Sb2TeSe2 (Pnma); DFT-HSE06; calculated E_gap: 1.33 eV
cubic MnPo (F-43m); DFT-HSE06; calculated E_gap: 2.18 eV
monoclinic ordered CsIn₀.₅Ga₀.₅Te₂ (C2/c); DFT-HSE06; calculated E_gap: 2.26 eV
orthorhombic Pb₂HfO₄ (Pbam); B3LYP; calculated E_gap: 3.26 eV
Mg2CrH6 (C2/c); DFT-HSE06; calculated E_gap: 1.29 eV
CaAu2O4 (I41/a); B3LYP; calculated E_gap: 3.57 eV
rhombohedral LiTaI₆ (R-3); DFT-HSE06; calculated E_gap: 1.36 eV
Pd2Ag2Zn (I4/mmm); DFT-r2SCAN; calculated E_gap: 0.00 eV
cubic YMn₂H₆ (F-43m); DFT-r2SCAN; calculated E_gap: 1.55 eV
monoclinic indium(III) oxide (C2/m); DFT-HSE06; calculated E_gap: 2.52 eV; vs experiment: In2O3 (cubic, Ia-3): band gap = 2.6 eV (indirect, forbidden)
monoclinic Li₄VO₄F (Cc); DD-r2SCANH; calculated E_gap: 7.96 eV
orthorhombic Cs₂NaCdBiTe (Pmc2₁); DFT-HSE06; calculated E_gap: 1.02 eV
triclinic K₂Ge₂S₅·H₂O (P1); DFT-HSE06; calculated E_gap: 3.91 eV
orthorhombic Sc₂TeS₂ (Immm); DFT-HSE06; calculated E_gap: 1.52 eV
rhombohedral LiTaSe₂ (R-3m); DFT-HSE06; calculated E_gap: 1.08 eV
hexagonal HgGa₂Se₂ (P-6m2); r2SCAN+rVV10; calculated E_gap: 1.58 eV
PbSc2Se4 (P2/m); DFT-HSE06; calculated E_gap: 1.85 eV
Be2GeSiN4 (Pmn21); DFT-r2SCAN; calculated E_gap: 4.91 eV
γ′-vanadium(V) oxide; DFT-HSE06; calculated E_gap: 3.01 eV; vs experiment: V2O5 (orthorhombic layered (Pmmn)): optical gap = 2.38 eV (optical reflectance)
tetragonal ScHS (P4₂mc); DFT-r2SCAN; calculated E_gap: 1.90 eV
rhombohedral Pb₆TeO₆F₆ (R-3); DFT-HSE06; calculated E_gap: 4.00 eV
trigonal Al₇BN₈ (P3m1); DD-RSH-CAM; calculated E_gap: 6.12 eV
monoclinic ordered ZnZr₀.₂₅Ti₀.₇₅N₂ (Cm); r2SCANh; calculated E_gap: 2.15 eV
CuAlSi2N4 (Pc); DFT-HSE06; calculated E_gap: 3.90 eV